First-principles data

Formula, Symmetry, Case, Method, Remark, Result, measured
CH7N7O4, Pc, -, r²SCAN+D3(BJ), doubtful, hole mass (harmonic mean over directions) 4.684 m_e, -
orthorhombic cesium lead tribromide, "Pnma, #62", -, r²SCAN, -, hole mass (harmonic mean over directions) 1.567 m_e, hole mass = 0.26 m_e (angle-resolved photoelectron spectroscopy)
ordered Al0.8Ga0.2P, "I-4, #82", using the Al4GaAs5 cell parameters, r²SCAN, -, hole mass (harmonic mean over directions) 0.308 m_e; shear modulus (Hill average) 48.66 GPa; Young's modulus (Hill average) 112.5 GPa; elastic constant C11 111.2 GPa; elastic constant C12 21.95 GPa, -
Ga2Si4O11, "P-1, #2", -, r²SCAN+D3(BJ), doubtful, hole mass (harmonic mean over directions) 5.981 m_e, -
anatase-type stannic oxide, -, -, LDA, doubtful, hole mass (harmonic mean over directions) 3.335 m_e, -
Pb3CdS3Se, R3m, -, r²SCAN, -, hole mass (harmonic mean over directions) 0.328 m_e, -
M'-lutetium tantalate, "P2/c, #13", -2% isotropic strain within the (100) plane, BEEF-vdW, -, hole mass (harmonic mean over directions) 1.869 m_e, -
Pb3CdSSe3, "Imm2, #44", -1% [100] uniaxial strain, r²SCAN, -, hole mass (harmonic mean over directions) 0.233 m_e, -